compound; space group; case; observed; method; remark; bulk modulus B_0 [GPa]
Al4AsSb3; R3m; -; -; LDA; -; 60
Ca3PF3; Pm-3m, #221; -; -; PET-MAD-S 1.6 (machine-learned potential); -; 47
CeRhAg2In3; P-4m2, #115; -; -; MACE-MPA-0 (machine-learned potential); -; 60
ZrSn2SiO8; C2/m, #12; -; -; MACE-MPA-0 (machine-learned potential); -; 190
Hf2Ta2NbC5; R-3m, #166; -; -; SevenNet-l3i5 (machine-learned potential); -; 280
IrCu; R-3m, #166; -; -; PET-OMat-S (machine-learned potential); -; 227
B1 HfN; -; -; bulk modulus = 260 GPa; GGA-PBE; -; 272
HgZnSSe; Pmm2, #25; same cell size and shape as CdZnSSe; -; MACE-MPA-0 (machine-learned potential); -; 56
Mn2RuNbO6; R3, #146; -; -; MACE-MPA-0 (machine-learned potential); not the ground state; 160
LuTaO4; P2_1, #4; -; -; GGA-PBEsol; -; 180
cubic perovskite CsCdBr3; Pm-3m, #221; -; -; PBEsol+D3; -; 34
ordered Hf1.5Ti0.5N; Amm2, #38; -; -; MACE-MPA-0 (machine-learned potential); -; 210
IrCoNiAl3; P3m1, #156; -; -; MACE-MPA-0 (machine-learned potential); -; 194
InGaAl8Sb10; Cm; -; -; PET-MAD-S 1.6 (machine-learned potential); -; 50
BeZnS2; P3m1; -; -; MACE-MPA-0 (machine-learned potential); -; 79
CaMn2PAs; P3m1, #156; -; -; MACE-MPA-0 (machine-learned potential); -; 62
marcasite-type FeSe2; Pnnm, #58; -; bulk modulus = 114.1 GPa (marcasite-type orthorhombic, single crystal, 300 K, single-crystal X-ray microdiffraction in diamond anvil cell); PET-MAD-S 1.6 (machine-learned potential); -; 117
WGa4; Immm, #71; -; -; PET-OMat-S (machine-learned potential); -; 108
Ge-I; -; external pressure of 1.5 GPa; Ge (Fd-3m) at ambient pressure: bulk modulus = 77.2 GPa; LDA; -; 80
H12CrP4Cl2I; C2/m, #12; -; -; PET-OMat-S (machine-learned potential); -; 5
PtNi3Al4; R3; -; -; MACE-MPA-0 (machine-learned potential); -; 165
bcc Mo; -; -; bulk modulus = 260 GPa (bcc, 293 K, adiabatic); GGA-PBE; -; 258
MoSO4; Cmmm, #65; -; -; PET-OMat-S (machine-learned potential); doubtful: it relaxed to a cell whose proportions differ from the given one's by over 8%; 180
Li2GeWO6; P4/m, #83; -; -; PET-MAD-S 1.6 (machine-learned potential); -; 167
CsCl-type RuSi; Pm-3m, #221; external pressure of 4.5 GPa; -; GGA-PBE; -; 277
theta-TaN; P-6m2; -; bulk modulus = 369 GPa (powder, synchrotron XRD in a diamond anvil cell to 41 GPa); GGA-PBE; -; 338
MgZnGe2O6; R3, #146; -; -; SevenNet-0 (machine-learned potential); -; 164
FeCo2Ni; P4/mmm, #123; -; -; PET-OMat-S (machine-learned potential); -; 174
Zr2WVN4; Cm; -; -; PET-OMAD-S (machine-learned potential); -; 272
InGa2As2Sb; Imm2, #44; -; -; GGA-PBEsol; -; 57
zinc-blende GaBi; F-43m; -; -; GGA-PBE; -; 37
In2GaAlS6; R3; -; -; MACE-MPA-0 (machine-learned potential); -; 80